Simulation summary

| Compound | Symmetry | System | Method | Remark | Result | experimental value |
|---|---|---|---|---|---|---|
| Cr₂S₃ | R3̄, No. 148 | - | MACE-MPA-0 (machine-learned potential) | - | lowest optical phonon at the zone centre (negative if imaginary) 136.9 cm⁻¹ | - |
| AsBiFe₃Pd₂ | Fd3̄m, No. 227 | - | GGA-PBE | - | largest spin moment on one atom 2.540 μB | - |
| rock-salt TeY | Fm3̄m, No. 225 | - | LAK | - | density of states within about 0.2 eV of the Fermi level 0.587 states/eV per atom; mean Fermi velocity 7.910 10⁵ m/s | - |
| CPbSc₃ | Pm3̄m, No. 221 | - | GGA-PBE | - | density of states within about 0.2 eV of the Fermi level 0.526 states/eV per atom; shear modulus (Hill average) 77.39 GPa; Young's modulus (Hill average) 183.7 GPa; elastic constant C11 211.1 GPa; elastic constant C12 40.94 GPa; elastic constant C44 72.64 GPa | - |
| GaAlSb2 | P3m1 | - | PBE0@PBE | - | calculated smallest direct gap 1.341 eV | - |
| InGa2N3 | C222 | - | PET-OMat-S (machine-learned potential) | - | formation energy -0.29 eV/atom | - |
| GaIn₂Se₄ | P3m1, No. 156 | at the lattice parameters of In₂GaS₄ | PBE+D3(BJ) | - | mean distance to the nearest neighbour 2.512 Å; mean distance from the Se site to its first shell of neighbours 2.565 Å | - |
| O₃SnSr | Imma, No. 74 | - | GGA-PBE | - | longest distance from O to its first shell of neighbours 2.093 Å | - |
| CTiV | P3m1, No. 156 | - | MACE-MPA-0 (machine-learned potential) | - | elastic constant C44 45.49 GPa; Poisson's ratio (Hill average) 0.341; longitudinal speed of sound in a polycrystal 7.593 km/s; transverse speed of sound in a polycrystal 3.726 km/s; elastic Debye temperature 545.1 K | - |
| F₄GeMoP₂ | Amm2, No. 38 | - | PBE+D3(BJ) | - | formation energy -1.19 eV/atom | - |
| Ag₂S₄SrZr | Cmm2, No. 35 | - | GGA-PBE | - | shear modulus (Hill average) 19.95 GPa; Young's modulus (Hill average) 51.66 GPa | - |
| Al₂As₂GaP | P3m1, No. 156 | +1.5% [0001] uniaxial strain, lateral dimensions fixed | LDA | - | hole mass (harmonic mean over directions) 0.153 m_e | - |
| I₂P₂TiW | P6̄m2, No. 187 | - | GGA-PBE | - | density of states within about 0.2 eV of the Fermi level 1.338 states/eV per atom | - |
| AlAs₅Ga₇P₃ | Cm, No. 8 | (001) in-plane biaxial strain of -0.8% | GFN1-xTB (tight binding) | - | energy relative to the unstrained cell 0.997 meV/atom; mean in-plane stress, positive in tension -0.870 GPa | - |
| In2GaAs3 | I-4m2 | -1.6% biaxial strain in the (001) plane | PET-OMat-S (machine-learned potential) | - | lowest optical phonon at the zone centre (negative if imaginary) 48.86 cm⁻¹ | - |
| WC-type NNb | - | +2% uniaxial deformation along [0001] | GGA-PBE | - | density of states within about 0.2 eV of the Fermi level 0.102 states/eV per atom | - |
| AlGeLa | I4₁md, No. 109 | - | GGA-PBE | - | volume 23.7 Å³/atom | volume = 23.23 Å³/atom (diffraction) |
| CGe₅Sn₂ | P3m1, No. 156 | - | MACE-MPA-0 (machine-learned potential) | - | elastic constant C44 19.86 GPa | - |
| zinc-blende AlN | - | +1.5% uniaxial deformation along [111] | PBE+D4 | without LO-TO splitting | highest zone-center phonon 652 cm-1 | AlN (F-43m): highest zone-centre phonon = 646 cm⁻¹ (film, infrared spectroscopic ellipsometry) |
| AlInN₂ | P3m1, No. 156 | (0001) in-plane biaxial strain of +1% | GGA-PBEsol | - | volume 13.1 Å³/atom | - |
| BaO₆RuSrTi | P4mm, No. 99 | (110) in-plane biaxial strain of -0.75% | GGA-PBE | - | lattice constant a 3.967 Å; lattice constant c 7.984 Å; density 6.210 g/cm³; mean distance to the nearest neighbour 2.129 Å; shortest distance from O to its first shell of neighbours 1.908 Å; longest distance from O to its first shell of neighbours 2.048 Å | - |
| CCa₄I₄ | I4/mmm, No. 139 | - | GGA-PBEsol | - | formation energy -1.08 eV/atom | - |
| Ga₂PSb | P3m1, No. 156 | at the lattice parameters of Ga₂AsSb | HSE06+D3(BJ) | - | calculated band gap 0.00 eV | - |
| C₃Si₂Ti | P3m1, No. 156 | - | PET-MAD-S 1.6 (machine-learned potential) | - | lowest optical phonon at the zone centre (negative if imaginary) 92.70 cm⁻¹ | - |
| GeO₂ | C2/c, No. 15 | - | PW91 | - | volume 16.7 Å³/atom | GeO2 (P42/mnm): volume = 9.21 Å³/atom (diffraction) |
| CInScTa | P3m1, No. 156 | P3m1 site ordering, fraction of unlike pairs = 33% | LDA | doubtful: it includes the strain energy of another functional's geometry | energy relative to the P-6m2 order -2.966 meV/atom | - |
| Mo₂Se₃Te | P3m1, No. 156 | (0001) in-plane biaxial strain of +1% | LDA | doubtful | mean electronic relative permittivity 15.81; long-wavelength refractive index (mean over directions) 3.976 | - |
| Hf₇O₁₆Sr₂ | R3̄, No. 148 | - | GGA-PBE | - | calculated band gap 4.44 eV | - |
| InN₈Sc₇ | C2/m, No. 12 | (010) in-plane biaxial strain of -1% | PET-MAD-S 1.6 (machine-learned potential) | - | volume 11.3 Å³/atom | - |
| MoS₄W | C2/m, No. 12 | (100) in-plane biaxial strain of +1% | GFN1-xTB (tight binding) | - | hole mass (harmonic mean over directions) 0.989 m_e | - |
| Sb2SeTe2 | - | sheet, +2% uniaxial strain along a shortest lattice vector | HSE06@PBE | - | calculated band gap 0.92 eV | - |
| YHg | Fm-3m | - | PET-OMat-S (machine-learned potential) | - | volume 29.3 Å³/atom | YHg (Pm-3m): volume = 24.96 Å³/atom (diffraction) |